Computed values

wurtzite InN in P6₃mc, +1.2% (0001) biaxial strain by GFN1-xTB (tight binding) → volume per atom 17.7 A^3/atom [experiment: unstrained InN (P63mc): volume = 15.39 Å³/atom (diffraction)]
PtAl₄ in I4/mmm by EAM (force field) → bulk modulus B0 104 GPa
B2 CsBr, at 8 GPa by PET-OMAD-S (machine-learned potential) (remark: without LO-TO splitting) → highest optical phonon frequency at Γ 129 cm-1 [experiment: CsBr (Pm-3m) at ambient pressure: highest zone-centre phonon = 76.39 cm⁻¹ (measured phonon dispersion)]
AlBN2 in R3m, +3% biaxial strain in the (0001) plane, other dimensions held by MS2 → average electron effective mass 0.41 m0
ScAlAs₂ in P3m1 by HSE06 → calculated bandgap energy 2.26 eV
BeZnS₂ in P-4m2, +0.5% uniaxial strain parallel to [100] by PBEsol → Poisson's ratio from the Hill-averaged bulk and shear moduli 0.274, polycrystalline longitudinal elastic wave velocity vl 6.564 km s⁻¹, transverse acoustic velocity vT in polycrystalline form 3.663 km s⁻¹, θD from elastic constants 476.1 K
zinc-blende AlP by PBEsol → hole eff. mass (directional harmonic avg.) 0.345 m0
cubic ReO₃ in Pm-3m, at 20 GPa by PBE → volume per atom 12.4 A^3/atom [experiment: ReO3 (Pm-3m) at ambient pressure: volume = 13.02 Å³/atom (diffraction)]
marcasite-type FeSe₂ in Pnnm, +2.4% (100) biaxial strain by PET-MAD-S 1.6 (machine-learned potential) → lattice thermal conductivity at room temperature, averaged over x, y and z 22.09 W/(m·K), isotropic average of the lattice thermal conductivity tensor at room temperature in the absence of isotopic disorder 25.98 W/(m·K) [experiment: unstrained FeSe2 (Pnnm): thermal conductivity = 7.96 W/(m K) (polycrystal, 99.7% dense, 300 K, less the electrons' part, laser flash)]
AlB2-type YB₂ in P6/mmm by r2SCAN → basal-plane resistivity due to electron-phonon scattering at room temperature 14.17 uOhm cm, c-axis ρe-ph at room temperature 15.67 uOhm cm, electron-phonon mass enhancement parameter λ 0.414, conduction-electron mean free path at room temperature 9.720 nm [experiment: resistivity = 39 μΩ cm (AlB2 type, single crystal, in the basal plane), resistivity = 39 μΩ cm (300 K)]
LaIn₃ in Pm-3m, +3% uniaxial strain parallel to [110] by revPBE (remark: doubtful) → mean carrier speed at the Fermi energy 5.690 10⁵ m/s
antifluorite Na₂S, +1% (001) biaxial strain by GW (G0W0 from PBE) → calculated smallest valence-to-conduction band gap at the same k-point 4.142 eV
PtAl₃ in P-6m2 by r2SCAN (remark: doubtful) → density of states within about 0.2 eV of the Fermi energy 0.331 states/eV per atom
rhombohedral KNbO3 in R3m, -0.5% uniaxial strain along [0001] by HSE06@PBE → calculated bandgap energy 3.97 eV
CsO in Immm, +1.2% biaxial strain in the (001) plane by PBEsol (remark: without LO-TO splitting) → highest optical phonon frequency at Γ 834 cm-1 [experiment: unstrained CsO (Immm): highest zone-centre phonon = 742 cm⁻¹ (by Raman scattering)]
zinc-blende CdTe in F-43m, +1.5% (001) biaxial strain by HSE06@PBE → calculated bandgap energy 1.32 eV [experiment: unstrained CdTe (cubic, F-43m): band gap = 1.45 eV]
cubic AlAs, -3.6% uniaxial strain parallel to [110] by AM05 → volume per atom 22.6 A^3/atom [experiment: unstrained AlAs (F-43m): volume = 22.67 Å³/atom (diffraction)]
Nowotny–Juza LiZnP, -0.75% uniaxial strain parallel to [111] by PBEsol → calculated smallest valence-to-conduction band gap at the same k-point 1.592 eV
GeC in R-3m, +3% [1-100] uniaxial strain, lateral dimensions fixed by LDA → calculated bandgap energy 0.51 eV
3C-Ag by PBEsol → lattice parameter along the a axis 4.055 angstrom, calculated density 10.75 g/cm3, nearest-neighbor distance averaged over all atoms 2.867 angstrom, shortest Ag nearest-neighbour distance 2.867 angstrom, longest Ag–X distance (X = first-shell neighbor) 2.867 angstrom [experiment: a = 4.08 Å (photographic X-ray diffraction), density = 10.5 g/cm³ (cubic close-packed)]
MgCN₂ in R-3m, +1.2% (0001) biaxial strain by PBEsol → average electron effective mass 0.94 m0
rock-salt NaF in Fm-3m by PBEsol → volume per atom 12.4 A^3/atom [experiment: volume = 12.49 Å³/atom (341 K, diffraction)]
NaTaN₂ in R-3m by r2SCAN → volume per atom 11.9 A^3/atom
BaSr₂Al₃Ge₃H₃ in R3 by PET-OMAD-S (machine-learned potential) → bulk modulus B0 49 GPa